Simulation summary

PBE+D3 gives Ca2ZnSi2O7 (P-421m) a volume per atom of 13 Å³ per atom. In experiments on it, the volume is 12.80 Å³/atom (diffraction).